DFT results

r2SCAN+rVV10 predicts that RbBeCl3 (C2/m, monoclinic) has an atomic volume of 25 Å³/atom. r2SCAN predicts that CaYIr4B4 (F222, orthorhombic) has an atomic volume of 15 Å³/atom. HSE06 predicts that Mn2OSe (P4/mmm, tetragonal) has a theoretical E_g of 2.0 eV. PBE gives Ba2PbMnO6 (Fm-3m, cubic) a mass density of 7.47 g cm⁻³, an E_hull (compound itself excluded from the hull) of 155 meV per atom, an energy of cohesion of 4.83 eV/atom and a density of states at the Fermi energy of 0.26 per eV per atom. r2SCAN predicts that LuAuBi (P6_3/mmc, hexagonal) has a theoretical E_g of 0.0 eV. HSE06 gives MnVO3 (Cmcm, orthorhombic) an E_g (HSE06) of 3.34 eV. r2SCAN+U gives RbFePdF6 (P4_2/mmc, tetragonal) a theoretical minimum direct band gap of 1.71 eV. r2SCAN+rVV10 gives Cu2IO6 (C2, monoclinic) a maximum atomic magnetic moment μ_max of 0.98 Bohr magnetons and a magnetic polarization J of 0.12 T. r2SCAN predicts that TlWSbO6 (Ima2, orthorhombic) has a magnetic moment per atom of 0.0 μ_B/atom. r2SCAN gives aluminium orthoborate (AlBO3) (Cc, monoclinic) a mass density of 2.84 g cm⁻³, an E_hull (compound itself excluded from the hull) of 111 meV per atom and an energy of cohesion of 6.51 eV/atom. r2SCAN predicts that KBeSbF6 (P2_1, monoclinic) has a mass density of 2.99 g cm⁻³ and an energy of cohesion of 4.34 eV/atom. HSE06 predicts that NaMoF4 (C2/c, monoclinic) has a theoretical E_g of 4.4 eV. r2SCAN predicts that HfMoCr (Imma) (no spin) has an atomic volume of 16 Å³/atom. PBE predicts that argentic oxide (AgO) (P4/mbm, tetragonal) has a mass density of 7.20 g cm⁻³, an E_hull (compound itself excluded from the hull) of 42 meV per atom, an energy of cohesion of 2.88 eV/atom and a density of states at the Fermi energy of 0.51 per eV per atom. As measured, AgO (P21/c) has a density of 7.483 g/cm³ (298 K). r2SCAN gives RuAl2 (Fddd, orthorhombic) a magnetic moment per atom of 0.0 μ_B/atom. r2SCAN+rVV10 gives MnSc2O2I4 (P-4m2, tetragonal) a mass density of 4.97 g cm⁻³, an E_hull (compound itself excluded from the hull) of 82 meV per atom and an energy of cohesion of 4.68 eV/atom. r2SCAN+U gives BeMoO4 (P3121) a mass density of 3.28 g cm⁻³. PBE gives rubidium germanium trichloride (RbGeCl3) (P2_1/m, monoclinic) a formation energy per atom of -1.4 eV/atom. an optimally tuned hybrid (PBE-based, with a spin-orbit correction) predicts that CsSc(SO4)2 (P-3, trigonal) has a theoretical smallest vertical gap minus fundamental gap at the optimally tuned hybrid level of 0.05 eV. HSE06 predicts that In2PS (Amm2, orthorhombic) has a theoretical minimum direct band gap of 1.75 eV. r2SCAN+rVV10 predicts that Rb2Pt (Fm-3m, cubic) has a mass density of 5.19 g cm⁻³, an E_hull (compound itself excluded from the hull) of 157 meV per atom and an energy of cohesion of 2.55 eV/atom. r2SCAN gives GdPb8Ge (Cmcm, orthorhombic) a formation energy per atom of -0.1 eV/atom. r2SCAN predicts that Y2OS2 (P2_1/c, monoclinic) has an atomic volume of 19 Å³/atom. Experimentally, Y2OS2 (P21/c) has a volume of 19.20 Å³/atom (293 K, diffraction). PBE predicts that Gd(OH)2Cl (P21/m) has a formation energy per atom of -2.1 eV/atom. r2SCAN predicts that BaMnGe (P4/nmm) has a magnetic moment per atom of 0.0 μ_B/atom. r2SCAN predicts that Rb2AgVSe4 (Fddd, orthorhombic) has an atomic volume of 31 Å³/atom. In experiments on it, the volume is 30.71 Å³/atom (diffraction). r2SCAN+D4 gives claudetite II (As2O3) (P21/c) an atomic volume of 17 Å³/atom. Measurements on it find a volume of 16.25 Å³/atom (100 K, diffraction). vdW-DF-cx predicts that TiNbCl (P-3m1, trigonal) has a mass density of 5.33 g cm⁻³ and a density of states at the Fermi energy of 0.58 per eV per atom. r2SCAN+rVV10 gives NaO2 (Pnnm) a mass density of 2.37 g cm⁻³, an E_hull (compound itself excluded from the hull) of -40 meV per atom and an energy of cohesion of 3.17 eV/atom. Experimentally, it has a density of 2.25 g/cm³ (marcasite type (III), below -77 C). r2SCAN gives La3Pt2Sn3 (P-6, hexagonal) a magnetic moment per atom of 0.0 μ_B/atom. diffusion Monte Carlo on cohesion (with LDA's fixed nodes, against r2SCAN+rVV10) gives Mg5SiSb2 (I-4m2, tetragonal) a DMC correction to the cohesive energy of -0.22 eV/atom. r2SCAN+rVV10 predicts that RbNbO2S (P4mm, tetragonal) has a shear modulus of 33 GPa and an elastic modulus of 87 GPa.